First-principles data

## D019 Ti3Ga (P63/mmc)
PET-MAD-S 1.6 (machine-learned potential) results
mean atomic volume: 16.2 A^3/atom
lab value: volume = 16.54 Å³/atom (diffraction)

## MgTe (Fm-3m)
GGA-PBEsol results
mean atomic volume: 26.2 A^3/atom
lab value: MgTe (P63mc): volume = 32.42 Å³/atom (diffraction)